Compound, Symmetry, Case, Theory, Result, expt.
orthorhombic HgAg2SiO4, No. 31, -, DFT (r2SCAN), total magnetic moment per atom 0.00 μ_B/atom, -
Lu7Y8MnO16(O2)8, P1, -, DFT (r2SCAN), average volume per atom 12.4 Å^3/atom, -
hexagonal AlTa2C(10-10) slab, No. 194, -, DFT-LDA, work function Φ 4.29 eV, -
monoclinic IrTmO4, No. 13, -, DFT (r2SCAN), average volume per atom 12.2 Å^3/atom, -
Zn2BeO3, Cmc21, -, hybrid DFT (HSE06), total magnetic moment per atom 0.00 μ_B/atom, -
monoclinic SnZnCu2TeSe3, No. 8, -, hybrid DFT (HSE06), theoretical direct band gap 0.50 eV; theoretical energy gap including spin-orbit interaction 0.40 eV, -
monoclinic ScBiTe3, No. 11, -, hybrid DFT (HSE06), theoretical direct band gap 1.59 eV; theoretical energy gap including spin-orbit interaction 0.72 eV, -
monoclinic Ga2Si2O7, No. 14, -, r²SCAN+rVV10, electron effective mass for density of states calculations 0.40 m₀; DOS effective mass m_d* for holes 16.26 m₀; closest approach in energy of the next band to the lowest conduction band in the vicinity of the CBM 1.84 eV; effective electron mass m_n* in the direction of lowest mass 0.39 m₀; maximum directional electron effective mass 0.44 m₀; magnitude of the exchange splitting of the conduction band edge 0.00 eV, -
CePd5Al2, I4/mmm, -, DFT (r2SCAN), formation enthalpy -0.89 eV per atom, -
orthorhombic Cu2SiTeS2, No. 36, -, DFT (r2SCAN), formation enthalpy -0.37 eV per atom, -
tetragonal AgRhMg2(001) slab, No. 123, -, DFT (r2SCAN), surface energy σ 0.93 J/m2, -
tetragonal CdTl2Br2Cl2, No. 139, -, r²SCAN+rVV10, total magnetic moment per atom 0.00 μ_B/atom, -
Pr2Hf2O7, Fd-3m, -, DFT (r2SCAN), B_0 180 GPa, -
orthorhombic Ba2OBr2(010) slab, No. 72, -, "HSE06, as a correction to r²SCAN", EA (HSE06) 1.39 eV; HSE06 ionization potential of the most stable surface 6.01 eV, -
CoCu3Al6, P3m1, -, DFT (r2SCAN), total magnetic moment per atom 0.00 μ_B/atom, -
MgSc2O4, Fd-3m, -, r²SCAN+U+rVV10, total magnetic moment per atom 0.00 μ_B/atom, -
cubic Zn3Fe13, No. 221, -, DFT (r2SCAN), crystal density 7.98 g/cm3; ΔE vs. competing phases 30 meV/atom; cohesive energy 4.04 eV per atom; N(E_F) 0.42 per eV per atom, -
tetragonal Fe4Nb4Si7(211) slab, No. 139, -, DFT (r2SCAN), surface energy σ 2.28 J/m2, -
NiAs-type PtSb, -, -, DFT (r2SCAN), formation enthalpy -0.43 eV per atom, "formation enthalpy -105 kJ/mol (298.15 K, direct synthesis calorimetry)"
Ca8La8Mn7Fe8VO48, P1, -, r²SCAN+U, average volume per atom 11.3 Å^3/atom, -
Gd3GaO6, Cmc21, (110) surface, "HSE06, as a correction to r²SCAN", EA (HSE06) 0.83 eV; HSE06-calculated ionization energy (IE) 6.11 eV, -
tetragonal Ga2CuAsTe2, No. 119, -, DFT (r2SCAN), total magnetic moment per atom 0.00 μ_B/atom, -
Fe7Ir, Im-3m, (110) surface, RPBE, E_ads(O) from RPBE -0.83 eV; E_ads(C) from RPBE 1.28 eV; ΔE_C* − ΔE_O* (RPBE) 2.114 eV, -
monoclinic In3Cu3O8, No. 14, -, DFT (r2SCAN), B_0 147 GPa, -
NdCo9Si4, I4/mcm, (101) surface, DFT (r2SCAN), surface energy σ 2.25 J/m2, -
triclinic Al3W2Ge, No. 1, -, DFT (r2SCAN), total magnetic moment per atom 0.00 μ_B/atom, -
Bi2SeS2, R-3m, -, hybrid DFT (HSE06), total magnetic moment per atom 0.00 μ_B/atom, -
monoclinic Nb5Sr4O15, No. 12, -, DFT (r2SCAN), crystal density 5.45 g/cm3; ΔE vs. competing phases 1 meV/atom; cohesive energy 6.52 eV per atom; N(E_F) 0.21 per eV per atom, -
cubic Pb3GeTe4, No. 221, -, G₀W₀@r²SCAN, theoretical G0W0 band gap 0.74 eV, -
Bi7Al8Mo(BO3)16, C2, -, DFT (r2SCAN), theoretical band gap 2.45 eV, -
trigonal AlGa6La2, No. 164, -, DFT (r2SCAN), crystal density 6.50 g/cm3; ΔE vs. competing phases 34 meV/atom; cohesive energy 3.74 eV per atom; N(E_F) 0.27 per eV per atom, -
orthorhombic zirconium ruthenium phosphide, No. 62, -, DFT (r2SCAN), crystal density 8.10 g/cm3; ΔE vs. competing phases -140 meV/atom; cohesive energy 6.34 eV per atom; N(E_F) 0.60 per eV per atom, -